Compound, Space group, System, Functional, Remark, Result, experimental value
ZnSn7O8, "Cm, #8", -2% axial strain in the [100] direction, rev-vdW-DF2, doubtful, hole mass (harmonic mean over directions) 2.468 m_e, -
stannite-type copper manganese tin sulfide, -, -, DFT (LDA), -, density of states within about 0.2 eV of the Fermi level 0.294 states/eV per atom; spin polarisation near the Fermi level 20.62 %; largest spin moment on one atom 3.724 μB, "ordered moment 4.28 μB (for Mn, at 2 K, by neutron diffraction, on a single crystal)"